How well do first-principles methods describe ZrC5H5Br3 (P-1)?

Volume: calculated: r2SCAN+rVV10 14.5 Å³/atom | lab: 14.62 Å³/atom (150 K, diffraction)